Calculated properties

vdW-DF-C09 predicts that AlInSe2Te [R3m] has a mean atomic volume of 25.2 Å³/atom.
PBEsol gives GeSi2O6 [C2] (+0.75% uniaxial strain along [001]) a calculated min. direct gap of 4.706 eV.
PBE+U predicts that Na2FeSe2O8 [C2/c] has a mean atomic volume of 14.4 Å³/atom.
r2SCAN predicts that sodium metaniobate [R3m] (+0.8% biaxial strain in the (0001) plane) has an energy difference ΔE with respect to the unstrained lattice of 1.242 meV/atom and an average in-plane stress (tensile positive) of 2.197 GPa.
PBE+D3(BJ) predicts that HfSeTe [P2/m] (-2.4% uniaxial strain along [100]) has a lattice parameter a of 6.282 Å, a b-axis lattice constant of 3.797 Å, a c lattice constant of 6.571 Å, a crystallographic density Dx of 8.165 g cm⁻³, a ⟨dNN⟩ of 2.732 Å and a d_min(Te–first shell) of 2.856 Å.
PBEsol predicts that KScTi2O6 [P4/mmm] (remark: doubtful: it includes the strain energy of another functional's geometry) has a ΔEf of -2.90 eV/atom.
mBJ predicts that Pb2ZrHfO6 [P4/mmm] (remark: doubtful) has an effective mass of electrons of 0.35 mₑ.
PBEsol predicts that V2STe2 [P-6m2] has a net spin moment of 0.24 μB per atom.
PBEsol predicts that CrTiN2 [P4/mmm] has a mean atomic volume of 8.9 Å³/atom.
PBE predicts that Sr2ZrTiO6 [Amm2] (remark: without LO-TO splitting) has a highest-frequency Γ mode without LO–TO splitting of 785 cm-1.
HSE06@PBE predicts that alpha-lithium metaaluminate [R-3m] (at 3 GPa) has a calculated min. direct gap of 8.337 eV.
PBE gives Nb2Se3Te [P-3m1] (P-3m1 order with 5% unlike pairs) (remark: doubtful: it includes the strain energy of another functional's geometry) a configurational energy relative to the ordered P3m1 structure containing 20% unlike pairs of 3.390 meV/atom.
As measured, PbZrO3 (Pbam) has a volume of 14.25 Å³/atom (300 K, diffraction). PBE gives cubic perovskite lead zirconium oxide a mean atomic volume of 14.7 Å³/atom.
PBE+D3(BJ) predicts that Al5P2As3 [R3m] has a ΔEf of -0.49 eV/atom.
PBEsol gives PbCdO2 [P4/mmm] a mean atomic volume of 15.2 Å³/atom.
PET-MAD-S 1.6 (machine-learned potential) predicts that SnGeS2 [Pmn21] (remark: doubtful: it includes the strain energy of another functional's geometry) has a ΔEf of -0.37 eV/atom.
MACE-MPA-0 (machine-learned potential) gives ZnSiCS [P3m1] (remark: without LO-TO splitting) a highest-frequency Γ mode without LO–TO splitting of 516 cm-1.
PBE gives A-type Y2O3 [P-3m1] an effective mass of electrons of 0.80 mₑ.
PBEsol gives ScTaO4 [P21/c] a reciprocal of the direction-averaged inverse hole effective mass of 1.862 mₑ.
vdW-DF predicts that orthorhombic nickel monogermanide [Pnma] (+1.5% biaxial strain in the (001) plane, other dimensions held) has a density of states within about 0.2 eV of the Fermi energy of 0.334 states/eV per atom.
PBE predicts that Ba2TiSnO6 [Fm-3m] has a mean atomic volume of 13.8 Å³/atom.
PW91 predicts that TiTaSi [Pnma] has a density of states within about 0.4 eV of the Fermi energy of 0.583 states/eV per atom.
PET-OMat-S (machine-learned potential) gives YSc3InN5 [Cmcm] a bulk modulus B0 of 176 GPa.
PET-OMAD-S (machine-learned potential) predicts that Mg3Ag2P2S [P4/mmm] (remark: without LO-TO splitting) has a highest-frequency Γ mode without LO–TO splitting of 366 cm-1.
MACE-MPA-0 (machine-learned potential) gives Cu2MnHfS4 [I-42m] (remark: not the ground state; without LO-TO splitting) a highest-frequency Γ mode without LO–TO splitting of 358 cm-1.
PBE predicts that SnGeSi2Te8 [P3] has a mean atomic volume of 51.1 Å³/atom.
PBE+D3(BJ) predicts that Ta2W2Se7Te [P1] (+0.8% uniaxial strain along [001]) (remark: doubtful: it relaxed to a cell whose proportions differ from the given one's by over 8%) has a density of states within about 0.4 eV of the Fermi energy of 0.500 states/eV per atom, an energy difference ΔE with respect to the unstrained lattice of 0.470 meV/atom and a σ (uniaxial, tension positive) of 0.967 GPa.
LDA gives TaNbSi2C4 [P3m1] (P3m1 order with 30% unlike pairs) (remark: doubtful: it includes the strain energy of another functional's geometry) a ΔEf of 0.06 eV/atom.
PET-OMat-S (machine-learned potential) gives TiNbS4 [P21/c] a bulk modulus B0 of 68 GPa.
PBEsol predicts that CuZr [Pm-3m] has a mean atomic volume of 16.8 Å³/atom.
Experimentally, unstrained SiP2O7 (P21/c) has a volume of 10.88 Å³/atom (diffraction). SevenNet-0 (machine-learned potential) gives silicon diphosphate [P63/m] (+3% biaxial strain in the (0001) plane) a mean atomic volume of 12.6 Å³/atom.
PET-OMat-S (machine-learned potential) gives AsMn2SbO6 [R3m] (-1.5% biaxial strain in the (0001) plane) an energy difference ΔE with respect to the unstrained lattice of 4.123 meV/atom and an average in-plane stress (tensile positive) of -3.281 GPa.